Calculated properties

SrMgO2 (space group No. 62), (101) surface plane | r2SCAN meta-GGA | ionization potential: 4.04 eV
Sr3MoO6 (space group R-3), (21-34) surface | r2SCAN meta-GGA | ionization potential: 4.01 eV
Ca3MoO6 (space group No. 14), (11-2) surface plane | r2SCAN meta-GGA | ionization potential: 5.68 eV
Bi4P2Te3 (space group No. 164), (0001) surface plane | r²SCAN+rVV10 | ionization potential: 5.27 eV
Li2PbGeS4 (space group No. 121), (101) surface plane | r²SCAN+rVV10 | ionization potential: 5.44 eV
diantimony triselenide (space group No. 164), (0001) surface plane | r²SCAN+rVV10 | ionization potential: 5.44 eV; vs observed: Sb2Se3 (orthorhombic, Pbnm setting, Pnma): ionisation energy = 5.13 eV ((100) face, XPS valence band edge and secondary electron cut-off)
Cd5TeSe4 (space group No. 156), (11-20) surface plane | r²SCAN+rVV10 | ionization potential: 5.74 eV
Cu2ZnSiTe2Se2 (space group No. 5), (100) surface plane | r2SCAN meta-GGA | ionization potential: 4.73 eV
CsNdCdTe3 (space group Cmcm), (010) surface | r²SCAN+rVV10 (remark: 4f levels left out) | ionization potential: 3.10 eV
AuAlSe2 (space group P42/m), (100) surface | r²SCAN+rVV10 | ionization potential: 6.10 eV
Rb2Cd2O3 (space group No. 14), (10-2) surface plane | r2SCAN meta-GGA | ionization potential: 3.30 eV
lithium zinc phosphide (space group No. 216), (110) surface plane | r2SCAN meta-GGA | ionization potential: 4.17 eV
BaHgGeTe4 (space group No. 40), (110) surface plane | r2SCAN meta-GGA | ionization potential: 5.35 eV
Ga2Sn2S5 (space group No. 33), (100) surface plane | r2SCAN meta-GGA | ionization potential: 5.30 eV
Sc2SeS2 (space group Fddd), (013) surface | r2SCAN meta-GGA | ionization potential: 5.81 eV
N-melilite (Y2Si3O3N4), (101) surface plane | r2SCAN meta-GGA | ionization potential: 4.74 eV
La4Ti3O12 (space group No. 148), (0001) surface plane | r2SCAN meta-GGA | ionization potential: 5.50 eV
YTa3N6 (space group No. 11), (101) surface plane | r2SCAN meta-GGA | ionization potential: 5.41 eV
orthorhombic gadolinium scandium oxide, (121) surface plane | r2SCAN meta-GGA | ionization potential: 6.31 eV
BaCaO2 (space group No. 141), (100) surface plane | r2SCAN meta-GGA | ionization potential: 3.34 eV
manganese bismuth telluride (space group No. 166), (0001) surface plane | r²SCAN+rVV10 | ionization potential: 5.04 eV
ZnTaO3 (space group No. 2), (121) surface plane | r2SCAN meta-GGA | ionization potential: 3.69 eV
Ba2PBr (space group No. 166), (10-14) surface plane | r²SCAN+rVV10 | ionization potential: 3.32 eV
Gd3YO6 (space group No. 206), (111) surface plane | r2SCAN meta-GGA | ionization potential: 5.43 eV
Ag3AuTe2 (space group I4132), (110) surface | r²SCAN+rVV10 | ionization potential: 4.69 eV
Mg2HgS3 (space group Fdd2), (010) surface | r2SCAN meta-GGA | ionization potential: 6.53 eV
Ca5Al6O14 (space group Cmc21), (110) surface | r2SCAN meta-GGA | ionization potential: 5.82 eV
rhombohedral dibismuth tritelluride, (0001) surface plane | r²SCAN+rVV10 | ionization potential: 5.66 eV; vs observed: Bi2Te3 (R-3m): ionisation energy = 5.3 eV (photoemission threshold)
Gd2(CN2)NI (space group No. 65), (201) surface plane | r2SCAN meta-GGA | ionization potential: 4.79 eV
GeSiTe3 (space group No. 14), (100) surface plane | r2SCAN meta-GGA | ionization potential: 5.15 eV
MgIn2N2 (space group No. 166), (10-14) surface plane | r2SCAN meta-GGA | ionization potential: 4.07 eV
CuC6O4N6H4 (space group No. 12), (100) surface plane | r²SCAN+rVV10 | ionization potential: 8.01 eV